[HSEsol] A15 trichromium silicide (remark: in its own antiferromagnetic order): magnetic moment = 0.0 Bohr magnetons per atom
[vdW-DF3-opt2] EuGeK2Se5 in P21/c, #14 (remark: in its own antiferromagnetic order): magnetic moment = 0.0 Bohr magnetons per atom
[r2SCAN] CdI2-type titanium ditelluride: magnetic moment = 0.0 Bohr magnetons per atom
[RPBE] EuPd2Si2 in I4/mmm (remark: in its own antiferromagnetic order): magnetic moment = 0.0 Bohr magnetons per atom
[AM05] NiNb2O6 in Pbcn (remark: in its own antiferromagnetic order): magnetic moment = 0.0 Bohr magnetons per atom
[r2SCAN0] pseudo-hollandite Cr5Se8Tl: magnetic moment = 1.1 Bohr magnetons per atom
[revPBE] 211 MAX phase chromium aluminum carbide (remark: in its own antiferromagnetic order): magnetic moment = 0.0 Bohr magnetons per atom
[RPBE] C14 Mn2Ta (remark: in its own antiferromagnetic order): magnetic moment = 0.0 Bohr magnetons per atom
[OFR2] CuS4V2 in Fd-3m, #227 (remark: in its own antiferromagnetic order): magnetic moment = 0.0 Bohr magnetons per atom
[r2SCAN+rVV10] CaC2-type potassium superoxide: magnetic moment = 0.3 Bohr magnetons per atom
[LDA] La3Si2 in P4/mbm: magnetic moment = 0.0 Bohr magnetons per atom
[vdW-DF2] garnet-type Al2Co3O12Si3 (remark: in its own antiferromagnetic order): magnetic moment = 0.0 Bohr magnetons per atom
[AM05] Heusler MnRh2Sn in Fm-3m, #225 (remark: in its own antiferromagnetic order): magnetic moment = 0.0 Bohr magnetons per atom [experimental value: saturation moment per atom 0.775 μB (L21, spontaneous magnetisation at 4.2 or 5 K)]
[HSE06] BaFe2Se3 in Pnma, #62 (remark: in its own antiferromagnetic order): magnetic moment = 0.0 Bohr magnetons per atom
[PBEsol] C14 Fe2Sc in P63/mmc, #194: magnetic moment = 0.8 Bohr magnetons per atom [experimental value: net moment 0.773 μB/atom (at 4 K, from magnetisation isotherms, on a powder)]
[LDA] hcp lutetium: magnetic moment = 0.0 Bohr magnetons per atom
[optB86b-vdW] B2 IrY: magnetic moment = 0.0 Bohr magnetons per atom
[BLYP] Mn4Nb2O9 in P-3c1, #165 (remark: in its own antiferromagnetic order): magnetic moment = 0.0 Bohr magnetons per atom
[PBEsol] MoPt2-type VPt2 in Immm: magnetic moment = 0.0 Bohr magnetons per atom
[r2SCAN+rVV10] spinel Cr2Se4Zn: magnetic moment = 0.9 Bohr magnetons per atom [experimental value: saturation moment per atom 0.82 μB (spinel, in a saturating field, 5 K, magnetometry)]
[r2SCAN+D4] rhombohedral titanium trifluoride in R-3c, #167: magnetic moment = 0.2 Bohr magnetons per atom
[AM05] Ce3Ga3Ge2O10S3 in P-62c, #190: magnetic moment = 0.1 Bohr magnetons per atom
[vdW-DF-cx] ZrCl3 in P63/mcm: magnetic moment = 0.0 Bohr magnetons per atom
[RPBE] rhombohedral BiFeO3 in R3c (remark: in its own antiferromagnetic order): magnetic moment = 0.0 Bohr magnetons per atom [experimental value: BiFeO3 (perovskite): saturation moment per atom 0.01 μB (in a saturating field, 5 K, weak ferromagnetism of canted antiferromagnet, epitaxial film, SQUID magnetometry)]